DFT results

Compound; Symmetry; System; Theory; Remark; Result; measured
Ag2PbS2Se2Zr; C2; -; DFT-HSE06; doubtful: it relaxed to a cell whose proportions differ from the given one's by over 8%; V/N 27.2 Å^3/atom; -
C4S6; P2_1/c; -; evGW0@r2SCAN; -; theoretical electronic band gap 3.10 eV; -
In2STe2; I4_1md; -; DFT-HSE06; -; "a 7.888 Å; unit-cell parameter c 13.26 Å; density 4.161 g cm⁻³; mean distance to the closest neighbouring atom 2.574 Å; mean interatomic distance between sulfur and its 2 nearest neighbouring atoms 2.419 Å"; -
AgBe2GaSe4; I-42m; -; DFT-HSE06; -; minimum optical phonon frequency ω_min at the Γ point (imaginary modes negative) 68.56 1/cm; -
Ir3Ru; I4/mmm; -; DFT-PBEsol; -; V/N 13.9 Å^3/atom; -
SrIrGe2; R-3m; -; r2SCAN+rVV10; doubtful: it includes the strain energy of another functional's geometry; heat of formation -0.60 eV/atom; -
Be4CdS8Zn3; P3m1; -; PBEsol+D3(BJ); -; me* 0.33 mₑ; -
ordered Mg0.75Hg0.25Te; P-43m; -; DFT-PBEsol; -; V/N 33.7 Å^3/atom; -
CuOSc3; Pm-3m; -; SevenNet-l3i5 (machine-learned potential); -; "G_Hill 42.04 GPa; aggregate Young's modulus Y (VRH) 108.9 GPa; elastic modulus C11 154.7 GPa; elastic modulus C12 55.97 GPa; elastic modulus C44 37.77 GPa; Poisson's ratio (Hill) 0.296"; -
wurtzite CdSe; P63mc; +0.8% biaxial strain in the (11-20) plane; TASK; -; theoretical direct band gap 1.949 eV; unstrained CdSe (P63mc): band gap = 1.7 eV (bulk)
Au2In3Sc2Zn; P-4m2; -; DFT-PBEsol; -; heat of formation -0.43 eV/atom; -
Ca2NiPd; Immm; -; DFT (LDA); -; density of electronic states g(E) within roughly 0.4 eV on either side of the Fermi level 0.434 states/eV per atom; -
BrCl5Fr2Mn2; Amm2; uniaxial strain ε = +2.4% along [100]; DFT-HSE06; not the ground state; net magnetic moment μ 1.00 μ_B/atom; -
AgCdCuSe4Sn; I-4; -; DFT-HSE06; -; theoretical direct band gap 0.593 eV; -
Br4InKTl2; P2/m; ε_biax = -1.6% in the (100) plane; DFT-PBEsol; -; "strain energy per atom 0.912 meV per atom; average in-plane stress (σxx + σyy)/2 (tensile > 0) -0.262 GPa"; -
BaMg2Zn2; Cmmm; -; DFT-r2SCAN; -; V/N 26.0 Å^3/atom; -
CaGaPt2Sr; Imm2; -; rev-vdW-DF2; -; density of electronic states g(E) within roughly 0.2 eV on either side of the Fermi level 0.403 states/eV per atom; -
Cd3Se2Te; I-4m2; -; PET-OMat-S+D3(BJ) (machine-learned potential); -; V/N 30.6 Å^3/atom; -
Co4Hf3V; Im-3m; -; DFT-r2SCAN; -; "density of electronic states g(E) within roughly 0.4 eV on either side of the Fermi level 0.517 states/eV per atom; spin polarisation of the electronic states near the Fermi level 67.39 %; highest phonon frequency at q = 0 for the cell used in the calculation 219.2 1/cm; maximum local spin moment 1.677 Bohr magnetons; mixing energy relative to CoV and CoHf in the Pm-3m structure 34.96 meV per atom"; -
IrMnMoSi; Imm2; -; PBEsol+DMFT; -; "highest long-lived on-site d-electron moment in the paramagnetic (PM) phase 2.693 Bohr magnetons; largest instantaneous d-shell magnetic moment 3.029 Bohr magnetons"; -
CsKP2Zn2; P-3m1; -; DFT-PBEsol; -; me* 0.40 mₑ; -
I4Li2Sn; C2/m; -; DFT-r2SCAN; -; directional harmonic mean hole mass ⟨1/mh*⟩⁻¹ 0.748 mₑ; -
MoSi; P2_13; -; rev-vdW-DF2; -; density of electronic states g(E) within roughly 0.2 eV on either side of the Fermi level 0.687 states/eV per atom; -
CoO2Pt; R-3m; ε_biax = +3% in the (10-10) plane; HISS; -; theoretical electronic band gap 0.00 eV; unstrained CoO2Pt (delafossite 3R, R-3m): band gap = 0 eV (metallic, no gap)
O3PbTi; Pnma; lattice fixed to that of CaTiO3; DD-RSH-CAM; -; theoretical electronic band gap 2.92 eV; -
Sb3Sc4Se; Pmm2; -; DFT-PBEsol; -; minimum optical phonon frequency ω_min at the Γ point (imaginary modes negative) 74.19 1/cm; -
V6Mo3ZnSn2; Immm; -; DFT-PBEsol; -; V/N 14.7 Å^3/atom; -
PdTa; P4/mmm; -; PET-OMat-S (machine-learned potential); -; "elastic modulus C44 122.5 GPa; Poisson's ratio (Hill) 0.316; polycrystalline longitudinal sound velocity 4.643 km/s; shear sound speed (polycrystalline) 2.410 km/s; Debye temperature from elastic constants 316.4 K"; -
CuSr; R-3m; uniaxial strain ε = -2% along [0001]; DFT-PBEsol; without LO-TO splitting; highest optical phonon frequency at Γ 185 1/cm; -
CrIrRu5Ti; Amm2; at p = 16 GPa; DFT-PBEsol; -; minimum optical phonon frequency ω_min at the Γ point (imaginary modes negative) 117.6 1/cm; -
AlAsBiIn; P222_1; -; r2SCAN+D3(BJ); doubtful: it includes the strain energy of another functional's geometry; heat of formation -0.19 eV/atom; -
HfIr2Zn; Fm-3m; -; MS0; -; density of electronic states g(E) within roughly 0.2 eV on either side of the Fermi level 0.094 states/eV per atom; -